At the EAM (force field) level, intermetallic Ti2FePd9 (space group P4/mmm, No. 123) (remark: without LO-TO splitting) shows a maximum zone-center phonon frequency (no LO-TO splitting) of 253 cm^-1.
According to PET-OMat-S (machine-learned potential), intermetallic VZn5Ag2 (space group I4/mmm, No. 139) (remark: without LO-TO splitting) has a maximum zone-center phonon frequency (no LO-TO splitting) of 230 cm^-1.
According to MACE-MPA-0 (machine-learned potential), CHfN4Ta4 (space group R3m, No. 160) (remark: without LO-TO splitting) has a maximum zone-center phonon frequency (no LO-TO splitting) of 590 cm^-1.
According to DFT (PBEsol), HfSiO4 (space group F-43m) (+1.2% uniaxial strain along [110]) (remark: without LO-TO splitting) has a maximum zone-center phonon frequency (no LO-TO splitting) of 1059 cm^-1. As measured, unstrained HfSiO4 (I41/amd) has a highest zone-centre phonon of 1022 cm⁻¹ (powder, Raman spectroscopy).
According to PET-OMat-S (machine-learned potential), Fe7Pb (space group I4/mmm) (remark: without LO-TO splitting) has a maximum zone-center phonon frequency (no LO-TO splitting) of 271 cm^-1.
At the PET-OMat-S (machine-learned potential) level, intermetallic TaMo2W3Al2 (space group C2, No. 5) (remark: without LO-TO splitting) shows a maximum zone-center phonon frequency (no LO-TO splitting) of 345 cm^-1.
According to MACE-MPA-0 (machine-learned potential), AlAsIn4Sb4 (space group R3m, No. 160) (remark: without LO-TO splitting) has a maximum zone-center phonon frequency (no LO-TO splitting) of 287 cm^-1.
At the DFT (PBEsol) level, intermetallic BaLi4Y4 (space group I4/mmm, No. 139) (remark: without LO-TO splitting) shows a maximum zone-center phonon frequency (no LO-TO splitting) of 308 cm^-1.
At the SevenNet-l3i5 (machine-learned potential) level, Au3BiO6 (gold bismuth oxide) (space group Cmmm, No. 65) (remark: without LO-TO splitting) shows a maximum zone-center phonon frequency (no LO-TO splitting) of 515 cm^-1.
At the LDA+U level, RbCoO2 (rubidium cobalt oxide) (space group P63/mmc, No. 194) (remark: without LO-TO splitting) shows a maximum zone-center phonon frequency (no LO-TO splitting) of 618 cm^-1.
According to PET-MAD-S 1.6 (machine-learned potential), intermetallic CsRbCa2Bi2 (space group P4mm, No. 99) (remark: without LO-TO splitting) has a maximum zone-center phonon frequency (no LO-TO splitting) of 183 cm^-1.
According to r2SCAN meta-GGA, rock-salt SeY (space group Fm-3m, No. 225) (at 3 GPa) (remark: without LO-TO splitting) has a maximum zone-center phonon frequency (no LO-TO splitting) of 220 cm^-1.
According to DFT (PBEsol), Na2MnI6 (sodium manganese iodide) (space group Fm-3m, No. 225) (remark: without LO-TO splitting) has a maximum zone-center phonon frequency (no LO-TO splitting) of 216 cm^-1.
According to DFT (PBEsol), intermetallic Ta4VW5 (space group P4/mmm, No. 123) (remark: without LO-TO splitting) has a maximum zone-center phonon frequency (no LO-TO splitting) of 301 cm^-1.
According to DFT (PBEsol), FePtAl (space group P63/mmc) (remark: without LO-TO splitting) has a maximum zone-center phonon frequency (no LO-TO splitting) of 345 cm^-1.
At the MEAM (force field) level, intermetallic CoPd5 (space group R32, No. 155) (remark: without LO-TO splitting) shows a maximum zone-center phonon frequency (no LO-TO splitting) of 240 cm^-1.
At the DFT (PBEsol) level, Ta2Ag2C (space group R-3m) (remark: without LO-TO splitting) shows a maximum zone-center phonon frequency (no LO-TO splitting) of 698 cm^-1.
According to PET-OMAD-S+D3(BJ) (machine-learned potential), C5H4N2O2 (space group P21/m, No. 11) (remark: without LO-TO splitting) has a maximum zone-center phonon frequency (no LO-TO splitting) of 3145 cm^-1.
According to DFT (PBEsol), CdSnCl6 (cadmium tin chloride) (space group P312, No. 149) (remark: without LO-TO splitting) has a maximum zone-center phonon frequency (no LO-TO splitting) of 301 cm^-1.
At the DFT (PBEsol) level, HfPdCdAl (space group F-43m) (remark: without LO-TO splitting) shows a maximum zone-center phonon frequency (no LO-TO splitting) of 217 cm^-1.
At the HSE06 hybrid DFT level, TiMo4Ge3 (titanium molybdenum germanide) (space group I4/mmm, No. 139) (remark: without LO-TO splitting) shows a maximum zone-center phonon frequency (no LO-TO splitting) of 290 cm^-1.
According to PET-OMAD-S (machine-learned potential), W2GaC (space group R3m) (remark: without LO-TO splitting) has a maximum zone-center phonon frequency (no LO-TO splitting) of 698 cm^-1.
At the MACE-MPA-0 (machine-learned potential) level, intermetallic Au8In2Bi (space group P-1, No. 2) (remark: doubtful; without LO-TO splitting) shows a maximum zone-center phonon frequency (no LO-TO splitting) of 130 cm^-1.
At the SevenNet-l3i5+D3(BJ) (machine-learned potential) level, BaBiLiSSe2 (space group Cmcm) (remark: without LO-TO splitting) shows a maximum zone-center phonon frequency (no LO-TO splitting) of 311 cm^-1.
At the PET-OMat-S+D3(BJ) (machine-learned potential) level, Na2SiN2 (space group C2/m) (remark: without LO-TO splitting) shows a maximum zone-center phonon frequency (no LO-TO splitting) of 1242 cm^-1.
According to DFT (PBEsol), Cu3FO4S (space group P-43m, No. 215) (remark: without LO-TO splitting) has a maximum zone-center phonon frequency (no LO-TO splitting) of 975 cm^-1.
According to DFT (PBEsol), Mg3Hg3Se2Te4 (space group P3m1) (remark: without LO-TO splitting) has a maximum zone-center phonon frequency (no LO-TO splitting) of 294 cm^-1.
According to r2SCAN meta-GGA, Mg2CuAlTe4 (magnesium copper aluminum telluride) (space group I-42m, No. 121) (remark: without LO-TO splitting) has a maximum zone-center phonon frequency (no LO-TO splitting) of 304 cm^-1.
According to r2SCAN meta-GGA, MgNiGa (space group I4mm) (remark: without LO-TO splitting) has a maximum zone-center phonon frequency (no LO-TO splitting) of 307 cm^-1.
At the DFT (PBEsol) level, Fe7Ni3 (space group C2/m) (remark: without LO-TO splitting) shows a maximum zone-center phonon frequency (no LO-TO splitting) of 326 cm^-1.
At the MACE-MPA-0 (machine-learned potential) level, Al2CO (space group R-3m, No. 166) (remark: without LO-TO splitting) shows a maximum zone-center phonon frequency (no LO-TO splitting) of 673 cm^-1.
At the DFT (PBEsol) level, La2Pd4In3Si (lanthanum palladium indium silicide) (space group P-4m2, No. 115) (remark: without LO-TO splitting) shows a maximum zone-center phonon frequency (no LO-TO splitting) of 243 cm^-1.